DFT results

Formula	Symmetry	System	Functional	Remark	Result	observed
Au2Pt4Se3S3	P3m1, trigonal	-	GGA-PBEsol	-	volume 18.4 Å^3/atom	-
Zn2HgPb2Te5	R3m, rhombohedral	-	HSE12	-	calculated bandgap 0.95 eV	-
C2N2Te2	P212121, orthorhombic	at 2 GPa	HSE06+D3	-	calculated Eg (direct) 2.991 eV	-
Sn2InZn2	I4/mmm, tetragonal	-	GGA-PBEsol	-	volume 22.7 Å^3/atom	-
CdHg2SeTe2	P3m1, trigonal	-	HSE06	-	volume 33.2 Å^3/atom	-
FeCo2Ni	P4/mmm	-	PET-OMat-S (machine-learned potential)	-	lowest zone-center optical phonon frequency (negative if imaginary) 184.3 cm⁻¹	-
Ni2NbTi3	P4/mmm, tetragonal	-	GGA-PBEsol	-	calculated bandgap 0.00 eV	-
Ni4ZrHf2Ge2Si2	Immm, orthorhombic	-	HSE06	-	E_f -0.87 eV atom⁻¹	-
Ti2Zr2Si3GeTe4	Cc, monoclinic	-	PET-MAD-S 1.6 (machine-learned potential)	doubtful: it relaxed to a cell whose proportions differ from the given one's by over 8%	bulk elastic modulus 39 GPa	-
Cu4Ti3	I4/mmm, tetragonal	-	LDA (VWN)	-	density of states within about 0.2 eV of the Fermi energy 0.630 states/eV per atom; maximum site-projected spin moment 0.063 Bohr magnetons	ordered moment 0.17 μB (single crystal, for Ti, 5 K, single-crystal neutron diffraction)
AlIn4AsSb4	R3m, rhombohedral	-1.5% biaxial strain in the (0001) plane, other dimensions held	PET-OMat-S (machine-learned potential)	-	energy relative to the unstrained structure 4.783 meV per atom; average of the two in-plane principal stresses (tension taken as positive) -1.590 GPa	-
CsPdO6Br	P312	+2.25% biaxial strain in the (11-20) plane, other dimensions held	HSE06	-	average distance from each atom to its closest neighbor 1.960 Å; d_min(Pd–first shell) 1.986 Å; first-shell Pd bond distance (max.) 2.000 Å	-
Sc2Sb4O8BrCl	I4/mmm, tetragonal	-	SevenNet-l3i5 (machine-learned potential)	without LO-TO splitting	highest Γ-point phonon frequency 544 cm⁻¹	-
TiO2(B)	C2/m	-0.5% uniaxial strain along [100]	r²SCAN	-	harmonic average of the effective mass of holes over crystal directions 3.766 m₀; energy relative to the unstrained structure 0.232 meV per atom; uniaxial tensile stress (negative in compression) -1.082 GPa	unstrained TiO2 (anatase, I41/amd): hole mass 0.8 m_e
GaPt2Ag2	Immm, orthorhombic	-	PET-MAD-S 1.6 (machine-learned potential)	-	lowest zone-center optical phonon frequency (negative if imaginary) 37.93 cm⁻¹	-
SnGeO4	Cmmm	-	r²SCAN	-	calculated Eg (direct) 1.768 eV	-